Calculated properties

We ran DFT-PBEsol on hexagonal ordered InAl$_{0.5}$Ga$_{0.5}$O$_3$ in P$\bar{6}$m2 and found that its cell length a is 3.293 Å, its cell parameter along the c axis is 11.98 Å, its density is 6.230 g/cc and its mean distance to the closest neighbouring atom is 1.964 Å.

We ran DFT-PBEsol on MoNiP2 in P-3m1 (-1.6% biaxial strain in the (0001) plane) and found that its cell length a is 3.257 Å, its cell parameter along the c axis is 5.611 Å, its density is 6.979 g/cc, its mean distance to the closest neighbouring atom is 2.298 Å, its shortest Ni–X distance (X in the first shell) is 2.247 Å and its distance from nickel to the furthest atom in its first coordination sphere is 2.247 Å.

Experiment gives Y2NiTiO6 (P21/c) a = 5.267, b = 5.602 Å (293 K, synchrotron powder XRD, on the paper's own axes). When monoclinic Y$_2$NiTiO$_6$ in P2$_1$/c is calculated with PBE+U, the cell length a is 5.308 Å, the b is 5.638 Å, the cell parameter along the c axis is 9.272 Å and the conventional unit-cell parameter β is 124.2 degrees.

As measured, Cu2MnSnS4 (I-42m) has a = 5.548, c = 10.844 Å (single crystal, 293 K, single-crystal X-ray diffraction) and a density of 4.343 g/cm³ (tetragonal, X-ray density). We ran DFT-PBE on stannite Cu2MnSnS4 in I-42m and found that its cell length a is 5.513 Å, its cell parameter along the c axis is 10.89 Å, its density is 4.305 g/cc, its mean distance to the closest neighbouring atom is 2.350 Å, its shortest Cu–X distance (X in the first shell) is 2.321 Å and its distance from copper to the furthest atom in its first coordination sphere is 2.321 Å.

We ran DFT-PBEsol on Mg4Zn3O7 in Cm (-1.5% uniaxial strain along [001]) and found that its cell length a is 13.06 Å, its b is 3.011 Å, its cell parameter along the c axis is 7.228 Å, its density is 5.094 g/cc, its mean distance to the closest neighbouring atom is 2.099 Å and its shortest Mg–X distance (X in the first shell) is 2.088 Å.

We ran DFT-PBE on tetragonal TmMn$_4$P$_2$ in P4$_2$/mnm and found that its cell length a is 6.951 Å and its cell parameter along the c axis is 3.680 Å.

We ran rev-vdW-DF2 on monoclinic FeNiCl$_4$ in C2/m (uniaxial strain ∥ [010]: +1.6%) and found that its cell length a is 11.60 Å, its b is 3.525 Å, its cell parameter along the c axis is 6.028 Å, its density is 3.514 g/cc, its mean distance to the closest neighbouring atom is 2.405 Å and its shortest Cl–X distance (X in the first shell) is 2.395 Å.

When SnGe3SSe3 in Pmm2 (at 2 GPa) is calculated with DFT-PBEsol, the cell length a is 3.903 Å, the b is 5.584 Å, the cell parameter along the c axis is 7.937 Å, the density is 5.813 g/cc, the mean distance to the closest neighbouring atom is 2.674 Å and the shortest Se–X distance (X in the first shell) is 2.638 Å.

In the lab, RbO4Cl (F-43m) shows a = 7.7 Å (cubic, high-temperature phase, above 279 C). In the lab, RbO4Cl (Pnma) shows a density of 3.04 g/cm³ (298 K). We ran DFT-PBE on RbO4Cl in F-43m and found that its cell length a is 7.830 Å, its density is 2.559 g/cc, its mean distance to the closest neighbouring atom is 1.775 Å, its shortest Cl–X distance (X in the first shell) is 1.471 Å and its distance from chlorine to the furthest atom in its first coordination sphere is 1.471 Å.

When Na3LuV2O8 in P21/c is calculated with PBE+U, the cell length a is 5.566 Å, the b is 9.747 Å, the cell parameter along the c axis is 8.875 Å and the conventional unit-cell parameter β is 125.2 degrees.

We ran DFT-PBEsol on a two-dimensional crystal of HfPtS$_2$Te$_2$ and found that its cell length a is 3.734 Å, its b is 6.121 Å, its mean distance to the closest neighbouring atom is 2.514 Å and its thickness excluding van der Waals radii is 3.339 Å.

When TaVO4 in Cmmm (no spin) is calculated with DFT-PBE, the cell length a is 6.659 Å, the b is 6.744 Å, the cell parameter along the c axis is 2.962 Å, the density is 7.387 g/cc and the mean distance to the closest neighbouring atom is 1.993 Å.

When trigonal Ti$_3$Cr$_2$Mn$_7$ in P$\bar{3}$m1 is calculated with DFT-PBE, the cell length a is 4.743 Å and the cell parameter along the c axis is 7.780 Å.

In experiments on unstrained HfO2 (tetragonal, P42/nmc), the density is 10 g/cm³. When HfO2 in Pca21 (-1.5% biaxial strain in the (001) plane) is calculated with DFT-PBE, the cell length a is 5.189 Å, the b is 4.972 Å, the cell parameter along the c axis is 5.126 Å, the density is 10.57 g/cc, the mean distance to the closest neighbouring atom is 2.057 Å and the shortest O–X distance (X in the first shell) is 2.026 Å.

We ran DFT-PBEsol on V2CSi in R-3m (+0.75% biaxial strain in the (0001) plane) and found that its cell length a is 2.893 Å, its cell parameter along the c axis is 18.92 Å, its density is 5.159 g/cc, its mean distance to the closest neighbouring atom is 2.162 Å, its shortest Si–X distance (X in the first shell) is 2.645 Å and its distance from silicon to the furthest atom in its first coordination sphere is 2.893 Å.

When hexagonal RuCrCN in P6$_3$mc (pressure: 2.5 GPa) is calculated with DFT-r2SCAN, the cell length a is 2.792 Å, the cell parameter along the c axis is 10.78 Å, the density is 8.174 g/cc, the mean distance to the closest neighbouring atom is 1.988 Å, the shortest C–X distance (X in the first shell) is 2.051 Å and the distance from carbon to the furthest atom in its first coordination sphere is 2.131 Å.